[r2SCAN] α-cristobalite GeO₂ (#92): compression modulus = 20 GPa; vs expt.: GeO2 (rutile, P42/mnm): bulk modulus = 258 GPa (K' fixed at 7)
[r²SCAN+U] SrMn₃Cr₄O₁₂ (#204): compression modulus = 217 GPa
[r2SCAN] Ag3GeS4 (I-42m): compression modulus = 63 GPa
[r2SCAN] Zr₂Cu₂GeSiAs₂ (#115): compression modulus = 129 GPa
[r2SCAN] LaCuW₂O₈ (#2): compression modulus = 86 GPa
[r2SCAN] Ca₂RhAgN (#123): compression modulus = 82 GPa
[r²SCAN+U] MgFe₄(PO₄)₄ (#2): compression modulus = 45 GPa
[r2SCAN] Sc₂Zn₃Al₃ (#38): compression modulus = 88 GPa
[r2SCAN] Y₂Cu₂Ge₃ (#63): compression modulus = 102 GPa
[r2SCAN] SrHg₂ (#74): compression modulus = 32 GPa
[r2SCAN] Pd₁₅P₂ (#148): compression modulus = 162 GPa
[r2SCAN] Zr2TiNbO (P4/mmm): compression modulus = 153 GPa
[r2SCAN] Zr₂CoH₅ (#130): compression modulus = 144 GPa
[r2SCAN] Nb₂SnC MAX phase (#194): compression modulus = 171 GPa; vs expt.: bulk modulus = 180 GPa (211 MAX phase, hexagonal, powder, 300 K, high-pressure synchrotron XRD in DAC)
[r2SCAN] Gd₄RuCd (#216): compression modulus = 57 GPa
[r2SCAN] BaSm2Sc2O7 (P42/mnm): compression modulus = 149 GPa
[r2SCAN] RuRh3Al4 (Pmmm): compression modulus = 218 GPa
[r2SCAN] HfCu₂Al₅ (#139): compression modulus = 123 GPa
[r2SCAN] CdSbS2Cl (Pnma): compression modulus = 36 GPa
[r2SCAN] V2Cr3 (I4/mmm): compression modulus = 118 GPa
[r2SCAN] LaCu₂Al₃ (#191): compression modulus = 98 GPa
[r2SCAN] YSc₅S₆ (#12): compression modulus = 105 GPa
[r2SCAN] YMn2Al2C (P4/mmm): compression modulus = 103 GPa
[r2SCAN] GaRuF₆ (#148): compression modulus = 47 GPa